Simulation summary

crystal; symmetry; system; functional; remark; result; observed
VFeNiZn3; I4/mmm; -; PBEsol+DMFT; -; "largest paramagnetic-state d-shell local moment at long times 1.971 μ_B; largest instantaneous d-electron local moment 2.309 μ_B"; -
PtNi2Cu3; Cm; (0 1 0) slab, 6.5 Å thick film; HSE06; doubtful: it includes the strain energy of another functional's geometry; specific surface energy 1.06 J/m²; -
Sc4HfCu5; P4/mmm; (1 0 1) slab, 9.4 Å thick film; r2SCAN; -; "average distance from each atom to its closest neighbor 2.688 Å; slab thickness between the outermost nuclei 8.498 Å; minimum distance between any two atoms 2.623 Å"; -
TaNb2AlB8; P6/mmm; sulfur-on-boron substitution (site 2 of 2), 1 of 32 replaced; vdW-DF-cx; doubtful: it includes the strain energy of another functional's geometry; energy of substitution 3.54 eV; -
Cs2AgNbSe4; C2/c; Sb substituting for Se, 1 in 16; HSE06; -; "theoretical maximum gap around the Fermi energy 1.085 eV; theoretical HOMO-LUMO gap 1.085 eV; net spin magnetic moment per cell 1 μ_B; maximum local spin moment 0.350 μ_B"; -
Mn3Ge; P63/mmc; (10-11) surface, 15.0 Å film; HSE06; doubtful; workfunction 3.91 eV; -
MgPt4PdSb; P4/mmm; neutral Sb-on-Pt antisite, 28-atom cell, from the pure elements; LDA; doubtful: it includes the strain energy of another functional's geometry; formation enthalpy 0.46 eV; -
Zr2S; P-3m1; tellurium-on-sulfur substitution, 1 of 9 replaced; r2SCAN+SOC; -; electronic density of states near the Fermi level (within about 0.4 eV) 0.436 states/eV per atom; -
CsCuCdSe2; Cmme; iodine-on-selenium substitution, 1 of 12 replaced; r2SCAN; -; "average distance from the dopant atom to the nearest neighboring atom 2.998 Å; change in cell volume per atom 0.172 %"; -
Ba2HgAsSb; P2_1/m; (0 1 0) slab, 7.1 Å thick film; optB88-vdW; doubtful: it includes the strain energy of another functional's geometry; specific surface energy 0.70 J/m²; -
Rb3KZn2Ge2; Pm; -; LDA; -; "theoretical maximum gap around the Fermi energy 0.228 eV; theoretical HOMO-LUMO gap 0.228 eV"; -
FeRh2Al3; P4/mmm; -; PET-OMat-S (machine-learned potential); -; average volume per atom 12.9 Å^3/atom; -
Ca2Hg2Zn3S7; Cm; -; PBEsol; -; electron band mass 0.20 m₀; -
Ge3C2; Imm2; (1 1 0) slab, 4.9 Å thick film; HSE06; doubtful: it includes the strain energy of another functional's geometry; specific surface energy 1.72 J/m²; -
BaPdO3; C2/m; (0 1 0) slab, 8.4 Å thick film; r2SCAN; -; ionization potential (IP) 5.15 eV; -
TaW2Mo5; I4/mmm; zirconium-on-tungsten substitution, 1 of 8 replaced; OFR2; doubtful: it includes the strain energy of another functional's geometry; energy of substitution 0.00 eV; -
thortveitite-type Y2Si2O7; -; -; GAM; -; "theoretical maximum gap around the Fermi energy 4.866 eV; theoretical HOMO-LUMO gap 4.866 eV"; -
Zr5Sn4; P6_3/mcm; lead-on-tin substitution (8-fold site), doped with 12.5% lead; r2SCAN; -; "unit cell dimension a 8.829 Å; lattice parameter c 5.992 Å; avg. dopant–NN distance (8 neighbors) 2.934 Å; change in cell volume per atom 0.675 %"; -
Y5ScAl4; P4/mmm; (1 1 0) slab, 7.5 Å thick film; WC; -; workfunction 3.02 eV; -
CrCuAl2; P4/mmm; neutral aluminum-on-chromium antisite defect, 32-atom simulation cell; LDA; -; "electronic density of states near the Fermi level (within about 0.4 eV) 0.540 states/eV per atom; spin polarisation near the Fermi level 2.10 %; net spin magnetic moment per cell 13.44 μ_B; maximum local spin moment 2.293 μ_B"; -
RuNiCu4; P4/mmm; -; PBEsol; -; theoretical band-gap energy 0.00 eV; -
Pd3PtGe2; C2/c; (0 0 1) slab, 7.6 Å thick film; HSEsol; doubtful; workfunction 4.65 eV; -
MnFeS3; P2_1/m; -; HSE06; -; theoretical band-gap energy 0.00 eV; -
NiSi; Pmmn; -; MACE-MPA-0 (machine-learned potential); doubtful: it relaxed to a cell whose proportions differ from the given one's by over 8%; heat of formation -0.46 eV per atom; NiSi (Pnma): formation enthalpy -86.3 kJ/mol, or -0.447 eV/atom